First-principles data

With GGA-PBEsol, we obtain for Cd2 O4 Pt1 in Cmmm, no. 65 (remark: doubtful) a lattice constant a of 6.724 Å.

With DFT-LDA, we obtain for C7H3ClN2O2 in P-1, no. 2 a calculated band gap of 2.56 eV.

Experimentally, unstrained S1 Sn1 (α, herzenbergite) has a band gap of 1.1 eV (bulk). Calculations on S1 Sn1 in Imm2, no. 44 (+1% [001] uniaxial strain) with rev-vdW-DF2 yield a calculated band gap of 0.00 eV.

With GGA-PBEsol, we obtain for Au2NiSn in P4/nmm a volume of 16.3 Å³ per atom.

Calculations on ordered Cd0.5Zn0.5Se0.5Te0.5 in Pmm2, no. 25 with GGA-PBEsol yield a bulk modulus of 52 GPa.

In the lab, C1 O2 (solid, Pa-3) shows a Young's modulus of 13.12 GPa (80 K). With DFT-LDA, we obtain for C1 O2 in P42/mnm, no. 136 a shear modulus (Hill average) of 10.51 GPa, a Young's modulus (Hill average) of 27.08 GPa, an elastic constant C11 of 29.47 GPa, an elastic constant C12 of 21.77 GPa and an elastic constant C13 of 14.61 GPa.

In experiments on C4H12Cl2CoN20 (P4nc) at ambient pressure, the volume is 10.23 Å³/atom (153 K, diffraction). With HSE, we obtain for C4H12Cl2CoN20 in P4nc, no. 104 (under an applied pressure of 16 GPa) a volume of 7.7 Å³ per atom.

With r²SCAN, we obtain for Cu1 Hg1 Li1 Sn1 Te4 in I-4, no. 82 a volume of 31.6 Å³ per atom.

Calculations on As1 Ba2 Bi1 Ca2 S1 in I4mm, no. 107 with HSE yield an electron effective mass of 0.26 electron masses.

Calculations on In1 Y4 Zn3 in R-3m, no. 166 (-2% biaxial strain parallel to (11-20)) with SevenNet-l3i5 (machine-learned potential) yield a volume of 23.5 Å³ per atom.

With r²SCAN, we obtain for Au2 Ca1 Mg1 Si2 in P-3m1, no. 164 (keeping the CaMgPd2Si2 lattice) a mean distance to the nearest neighbour of 2.625 Å and a mean distance from the Au site to its 7 nearest neighbours of 2.694 Å.

With GGA-PBEsol, we obtain for In3GaAs3Sb in Cm a reflectance at 589 nm of 39.42 %, a refractive index at 589 nm of 3.697, an extinction coefficient at 589 nm of 1.533, a refractive index at 193 nm of 0.897 and an extinction coefficient at 193 nm of 2.243.

Calculations on Ti4FeAu3 in P4/mmm with DFT-LDA yield a calculated band gap of 0.00 eV.

With optB88-vdW, we obtain for PbSnS2 in Amm2 (+2% biaxial strain in the (001) plane, other dimensions held) a hole mass (harmonic mean over directions) of 0.252 m_e.

Calculations on CsRb2CdF5 in Immm (-1.5% biaxial strain in the (100) plane) with HSE06+BSE yield a binding energy of the lowest direct exciton of 1.289 eV and a refractive index at 589 nm with excitons of 1.554.

Calculations on Mo1 Nb1 Ta2 W6 in Amm2, no. 38 with GGA-PBEsol yield a density of states within about 0.2 eV of the Fermi level of 0.430 states/eV per atom.

With PET-OMAD-S (machine-learned potential), we obtain for C1 N1 Nb2 Zr2 in P3m1, no. 156 (remark: without LO-TO splitting) a highest zone-center phonon of 592 cm⁻¹.

With PET-OMat-S (machine-learned potential), we obtain for Cr1 Mo1 P8 in C2, no. 5 (remark: without LO-TO splitting) a highest zone-center phonon of 507 cm⁻¹.

Calculations on Ga1 Ni6 Ti1 in P4/mmm, no. 123 (shear strain of +3.6% between the [100] and [001] directions) with PET-MAD-S 1.6 (machine-learned potential) yield an energy relative to the unstrained cell of 5.637 meV/atom and a shear stress of 4.531 GPa.

With WC, we obtain for Cd1 Se2 Sn4 Te3 in R3m, no. 160 a calculated smallest direct gap of 0.431 eV.

With GGA-PBEsol, we obtain for Cu1 Fe1 Ga2 Ir2 Ti2 in P-4m2, no. 115 (-1.5% biaxial strain parallel to (001), zero out-of-plane strain) a mean distance to the nearest neighbour of 2.565 Å, a shortest distance from Ti to its first shell of neighbours of 2.559 Å and a longest distance from Ti to its first shell of neighbours of 2.996 Å.

With SevenNet-l3i5 (machine-learned potential), we obtain for Be1 Cd3 Se2 Te2 in Pmm2, no. 25 a formation energy of -0.51 eV per atom.

Calculations on Ru3 V5 in P4/mmm, no. 123 with PET-OMAD-S (machine-learned potential) yield an elastic constant C44 of 102.0 GPa, a Poisson's ratio (Hill average) of 0.322, a longitudinal speed of sound in a polycrystal of 6.391 km/s, a transverse speed of sound in a polycrystal of 3.272 km/s and an elastic Debye temperature of 464.1 K.

Calculations on Mn2 Pd3 in I4/mmm, no. 139 (parallel spin alignment) with MS-B86bl yield a magnetic moment of 1.85 μB per atom.